At the r2SCAN level, Mn$_2$AsP (space group R3m) shows a misfit strain ε on the GaAs(111) substrate (optimal simple match with symmetry preserved) of 0.7 %.
According to r²SCAN+U, MnRbCl$_3$ (space group Pm$\bar{3}$m) has a V/N of 26.1 A^3/atom.
At the r2SCAN level, Mn$_3$Cs$_2$Te$_4$ (space group Ibam) shows a smallest commensurate supercell area on Fe(001) with at most 2% strain of 82 Å².
At the HSE06 level, YAlO3 (space group Pnma) shows a theoretical E$_g$ (direct) of 7.36 eV.
According to r2SCAN, inverse Heusler SnNiMn$_2$ has a largest atomic magnetic moment of 3.85 μB, a μ_0M_s of 0.06 T, an absolute spin polarisation at the Fermi level of 4 % and an energy of the lowest non-ferromagnetic order relative to the ferromagnetic state of -234 meV per magnetic atom. Experimentally, SnNiMn2 (alloy, Fm-3m) has a saturation moment per atom of 0.7 μB (3 K, SQUID M(H) extrapolated from 7 T to zero field).
At the r2SCAN level, FeKS$_2$ (space group C2/c) shows a V/N of 25.0 A^3/atom. In experiments on it, the volume is 24.80 Å³/atom (diffraction).
According to r2SCAN, ZnYPO (space group R$\bar{3}$m) has a V/N of 16.6 A^3/atom.
At the r²SCAN+U level, FeF$_3$ (space group R32) shows a magnetic moment per atom of 0.00 μB per atom.
At the r2SCAN level, AlMn$_2$NaO$_4$ (space group I$\bar{4}$2m) shows a V/N of 12.5 A^3/atom.
According to r2SCAN, BaGdFe2O5 (space group P4/mmm) has a largest atomic magnetic moment of 6.89 μB, a μ_0M_s of 0.00 T and an energy of the lowest non-ferromagnetic order relative to the ferromagnetic state of -126 meV per magnetic atom.
According to r2SCAN, MnKTe$_2$ (space group I$\bar{4}$m2) has a heat of formation of -0.74 eV atom⁻¹.
According to r2SCAN, MnP (space group Fm$\bar{3}$m) (remark: the magnetic order is undecided) has a magnetic moment per atom of 1.94 μB per atom. In the lab, MnP (Pnma) shows a saturation moment per atom of 0.65 μB (single crystal, 0 K).